First-principles data

In experiments on SrCl2 (Fm-3m), a = 6.97 Å (cF12). With r2SCAN, we obtain for cubic SrCl2 a lattice constant a of 6.992 Å.
Calculations on monoclinic MoCeO4Cl (Pc, monoclinic) with AM05 yield a net moment of 0.09 μB per atom.
Calculations on trigonal ZrLi2F6 (P-31m, trigonal) with vdW-DF2 yield an energy of formation of -3.75 eV per atom.
As measured, TaV2 (Fd-3m) has a bulk modulus of 200 GPa (C15, at low temperatures). Calculations on C15 TaV2 (Fd-3m) with PET-OMat, Reuss's bound at 300 K, on a structure that the potential relaxed and DFT didn't yield a bulk modulus of 181 GPa.
With B3LYP, we obtain for chalcopyrite ZnGeP2 (I-42d, tetragonal) an isotropic shear modulus of 52.6 GPa, an isotropic Young's modulus of 127 GPa, an isotropic Poisson's ratio of 0.210, an elastic constant C11 of 123 GPa, an elastic constant C12 of 46.6 GPa and an elastic constant C13 of 48.9 GPa.
Measurements on Bi4Ge3O12 (I-43d) find an electronic permittivity of 4.33 (at room temperature, by infrared reflectivity, on a single crystal). Calculations on cubic Bi4Ge3O12 (I-43d, cubic) with HSEsol yield an electronic permittivity of 3.97.
In the lab, Se (P3221) shows a static permittivity of 8.5 (hexagonal, 300 K). With BLYP, we obtain for trigonal Se (P3221) (remark: it relaxed far from the starting structure) a static permittivity of 2.2.
When K2Hg(CN)4 (Fd-3m) is measured, the formation enthalpy is -32.2 kJ/mol. With PBE+D3, we obtain for K2Hg(CN)4 (Fd-3m) an energy of formation of 0.04 eV per atom.
In the lab, ErPt3 (Pm-3m) shows a = 4.05 Å (ordered Cu3Au type). Calculations on ErPt3 (Pm-3m) with AM05 yield a lattice constant a of 4.030 Å.
When Be4Si2O9H2 (Cmc21) is measured, a = 8.713, b = 15.268, c = 4.568 Å (diffraction, on the paper's own axes). Calculations on bertrandite (Be4Si2O9H2) with r2SCANh yield a lattice constant a of 8.687 Å, a lattice constant b of 15.203 Å and a lattice constant c of 4.555 Å.
Measurements on AlTi (L1_0, P4/mmm) find a cohesive energy of 4.51 eV per atom. With r2SCAN+rVV10, we obtain for γ-AlTi (P4/mmm, tetragonal) a cohesive energy of 4.77 eV per atom.
As measured, AlN (P63mc) has a volume of 10.43 Å³/atom (diffraction). Calculations on wurtzite AlN with PBEsol, at 300 K with vibrations, on the crystal relaxed again in that yield a volume of 10.6 Å³ per atom.
Experiment gives HoN (Fm-3m) a = 4.865 Å (powder). With revPBE+D3, we obtain for cubic HoN (Fm-3m, cubic) a lattice constant a of 4.834 Å.
Experiment gives Ag8GeS6 (Pna21) a volume of 19.99 Å³/atom (diffraction). With r2SCAN+D3, we obtain for orthorhombic Ag8GeS6 a volume of 19.6 Å³ per atom.
With r2SCAN+rVV10, with HSE06's ε∞, we obtain for olivine MnLiPO4 a static permittivity of 8.8.
Experimentally, Cu3MgO6H6Cl2 (P-3m1) has a volume of 10.88 Å³/atom (293 K, diffraction). With revPBE+D3, we obtain for trigonal Cu3MgO6H6Cl2 (P-3m1, trigonal) a volume of 10.7 Å³ per atom.